According to MS1, TlTeS (space group P1) (+0.75% biaxial strain in the (001) plane) has a calculated smallest direct gap of 1.188 eV. According to r²SCAN+rVV10, Ga$_{3}$Ge$_{3}$S$_{2}$Sb$_{3}$Se (space group P31m, trigonal) (under uniaxial strain of +2% in the [11$\bar{2}$0] direction, other dimensions fixed) has a calculated smallest direct gap of 0.691 eV. At the GLLB-SC level, CaN$_{6}$ (space group Fddd, orthorhombic) shows a calculated smallest direct gap of 5.803 eV. According to DD-RSH-CAM, CdTe (-0.5% uniaxial deformation along [111]) has a calculated smallest direct gap of 1.548 eV. In the lab, unstrained CdTe (F-43m) shows a band gap of 1.49 eV (300 K). According to QSGW, ordered Sn$_{0.375}$Si$_{0.625}$ (space group I$\bar{4}$2m, tetragonal) has a calculated smallest direct gap of 1.113 eV. At the PBEsol0 level, GaAl2P2Sb (space group Imm2) (on the lattice of GaAl2P2As) shows a calculated smallest direct gap of 2.050 eV. According to DFT-PBEsol, CdS$_{2}$Se$_{3}$Sn$_{4}$ (space group R3m, rhombohedral) has a calculated smallest direct gap of 0.809 eV. According to DFT-r2SCAN, As$_{3}$BGa$_{2}$ (space group P3m1, trigonal) has a calculated smallest direct gap of 0.340 eV. According to GW (G₀W₀@HSE06), Mg$_{2}$O$_{6}$SrTe (space group R$\bar{3}$, rhombohedral) (at a pressure of 5 GPa) has a calculated smallest direct gap of 7.022 eV. According to DFT (LDA), beta-GaS (space group P63/mmc) has a calculated smallest direct gap of 1.484 eV. When it is measured, the smallest direct gap is 2.8 eV (298 K, approximate one-photon absorption edge). At the DFT-r2SCAN level, MgSnTeO6 (space group P312) shows a calculated smallest direct gap of 3.061 eV. According to HISS, MgPb$_{2}$S$_{4}$Sn (space group Pmm2, orthorhombic) (lattice fixed to that of Pb$_{2}$CdSnS$_{4}$) has a calculated smallest direct gap of 0.332 eV. According to PBEsol0, ordered In$_{0.5}$Ga$_{0.25}$Al$_{0.25}$Sb$_{0.75}$As$_{0.25}$ (space group P1, triclinic) (+2% equibiaxial strain in (001)) has a calculated smallest direct gap of 1.328 eV, a strain energy of 6.061 meV per atom and an average in-plane stress (tensile positive) of 1.627 GPa. At the M06-HF level, rock-salt MgSe (space group Fm-3m) (+3% biaxial strain in the (110) plane) shows a calculated smallest direct gap of 7.566 eV. Experimentally, unstrained MgSe (zinc blende, F-43m) has a band gap of 4.05 eV (300 K). At the evGW@r²SCAN level, GaHfLiPt (space group F$\bar{4}$3m, cubic) shows a calculated smallest direct gap of 2.662 eV. At the DFT-HSE06 level, CsLi$_{2}$P (space group R$\bar{3}$m, rhombohedral) (lattice fixed to that of CsLi$_{2}$As) shows a calculated smallest direct gap of 1.372 eV. According to rev-vdW-DF2, Hg2AsI2 (space group P-1) has a calculated smallest direct gap of 1.731 eV. According to DFT-HSE06, β-cristobalite-type GeO2 (space group I-42d) (+3% biaxial strain in the (001) plane) has a calculated smallest direct gap of 5.925 eV. When unstrained GeO2 (rutile, P42/mnm) is measured, the band gap is 4.68 eV (10 K, optical absorption). According to HISS, NaRhSe$_{2}$ (space group R$\bar{3}$m, rhombohedral) has a calculated smallest direct gap of 2.389 eV, a hole conductivity effective mass (directional harmonic mean) of 0.789 m_e, a G$_{VRH}$ of 33.83 GPa, a VRH-averaged elastic modulus E of 86.05 GPa, a c$_{11}$ of 148.2 GPa and a c$_{12}$ of 44.73 GPa. According to DFT-HSE06, GeMgN$_{2}$ (space group R3m, rhombohedral) (+0.5% uniaxial deformation along [0001]) has a calculated smallest direct gap of 1.508 eV, a strain energy of 0.279 meV per atom and a σ$_{uniaxial}$ (tensile > 0) of 1.513 GPa. Measurements on GeMgN2 (Pna21) find a band gap of 4.28 eV (film, optical transmittance). At the evGW0@PBEsol level, AgGaSSe (space group I2$_{1}$2$_{1}$2$_{1}$, orthorhombic) (lattice fixed to that of AgInSSe) shows a calculated smallest direct gap of 1.193 eV. In experiments on AgGaSSe (alloy, I-42d), the band gap is 2.33 eV (nanostructure, UV-vis absorption edge extrapolation). At the DFT-PBEsol level, GaN$_{3}$Sc$_{2}$ (space group I4/mmm, tetragonal) (at a pressure of 6 GPa) shows a calculated smallest direct gap of 0.317 eV. According to DFT-HSE06, LiO$_{4}$RbW (space group I$\bar{4}$, tetragonal) (-3.6% uniaxial deformation along [001]) has a calculated smallest direct gap of 6.486 eV. At the DFT-HSE06 level, O$_{2}$Pb (space group I4/m, tetragonal) (-3% uniaxial deformation along [110]) shows a calculated smallest direct gap of 1.659 eV, a strain energy of 2.411 meV per atom and a σ$_{uniaxial}$ (tensile > 0) of -1.346 GPa. At the HISS+SOC level, AlAs$_{6}$In$_{6}$Sb (space group R3m, rhombohedral) (at a pressure of 4 GPa) shows a calculated smallest direct gap of 0.310 eV. According to DFT-HSE06, Sc2S3 (space group C2/m) (-2.25% uniaxial strain along [010], other dimensions held) has a calculated smallest direct gap of 2.213 eV. Experimentally, Sc2S3 (Fddd) has an optical gap of 2.53 eV (at an unstated temperature, by diffuse reflectance, on a powder). According to DFT-PBEsol, Ga$_{2}$SeTe$_{2}$ (space group Imm2, orthorhombic) has a calculated smallest direct gap of 0.987 eV. Measurements on Ga2SeTe2 (defect zincblende with ordered vacancy planes, F-43m) find a band gap of 1.22 eV (optical transmission and reflectance). At the DFT-HSE06 level, ordered CsLiSe$_{0.5}$Te$_{0.5}$ (space group P4mm, tetragonal) shows a calculated smallest direct gap of 3.189 eV. According to DFT-PBEsol, BaCa$_{2}$OP$_{2}$Sr (space group I4mm, tetragonal) (-0.5% uniaxial deformation along [001]) has a calculated smallest direct gap of 0.660 eV. According to M05-2X, ordered Cs$_{0.5}$Na$_{0.5}$AgSe (space group P$\bar{3}$m1, trigonal) has a calculated smallest direct gap of 3.627 eV. According to DFT-HSE06, HfMg$_{3}$O$_{8}$Zn$_{3}$ (space group C2/m, monoclinic) has a calculated smallest direct gap of 3.799 eV. According to HSE03+SOC, Rb4SSe (space group P4/mmm) (+1% biaxial strain in the (001) plane) has a calculated smallest direct gap of 2.488 eV, a strain energy of 0.800 meV per atom and an average in-plane stress (tensile positive) of 0.306 GPa.